Task: estimate the r2SCANh result for BaCd2P2 [P-3m1].
Answer: calculated E_g^dir 1.854 eV
As measured, it has a band gap of 1.46 eV (powder, photoluminescence).

Task: estimate the HSE06 result for RbLuS2 [R-3m] (on the lattice of RbLaS2).
Answer: calculated E_g^dir 3.882 eV

Task: estimate the GW (G0W0 from PBEsol) result for cubic cadmium(II) sulfide [F-43m] (under 2 GPa pressure).
Answer: calculated E_g^dir 1.978 eV
Experiment gives CdS (sphalerite, F-43m) at ambient pressure a band gap of 2.4 eV.

Q: What does GFN1-xTB (tight binding) give for ordered Ge0.75Si0.25 [P-4m2] (+3% equibiaxial strain in (001), other strain components zero)?
A: The calculated E_g^dir is 0.146 eV.

Q: What does HSE06 give for PbFCl-type PbFI?
A: The calculated E_g^dir is 2.765 eV.

Q: What does WC give for PbSb2O6 [P-31m]?
A: The calculated E_g^dir is 2.353 eV.

Task: estimate the GW (G0W0 from PBE) result for half-Heusler NiTiGe.
Answer: calculated E_g^dir 2.032 eV

Task: estimate the PBEsol result for zinc-blende aluminum monophosphide.
Answer: calculated E_g^dir 3.152 eV
In the lab, it shows a smallest direct gap of 3.62 eV (zincblende, 298 K).

Task: estimate the HSE06 result for rock-salt MgSe [Fm-3m] (at 3 GPa).
Answer: calculated E_g^dir 3.940 eV
When MgSe (zinc blende, F-43m) at ambient pressure is measured, the band gap is 4.05 eV (300 K).

Task: estimate the HSE06@PBE result for YRbS2 [R-3m] (-2% isotropic strain within the (0001) plane).
Answer: calculated E_g^dir 3.882 eV

Q: What does rSCAN give for KF [Fm-3m] (at 9 GPa)?
A: The calculated E_g^dir is 7.935 eV.
In experiments on KF (rocksalt, Fm-3m) at ambient pressure, the band gap is 10.7 eV.

Q: What does LDA give for zinc-blende cadmium(II) selenide [F-43m]?
A: The calculated E_g^dir is 0.319 eV.
In experiments on it, the band gap is 1.7 eV (zincblende, 300 K).

Task: estimate the HSE06@PBE result for Al2BAs3 [I-4m2].
Answer: calculated E_g^dir 1.601 eV

Task: estimate the PBEsol result for ScAl2N3 [P3m1] (+1% uniaxial strain along [0001]).
Answer: calculated E_g^dir 3.001 eV

Q: What does GW (G0W0 from PBE) give for α-trimagnesium diantimonide?
A: The calculated E_g^dir is 1.692 eV.

Task: estimate the GW (G0W0 from PBE) result for rock-salt lead monoselenide [Fm-3m] (uniaxially strained by -3% along [001], zero transverse strain).
Answer: calculated E_g^dir 0.452 eV
As measured, unstrained PbSe (rocksalt, Fm-3m) has a smallest direct gap of 0.29 eV (300 K, direct).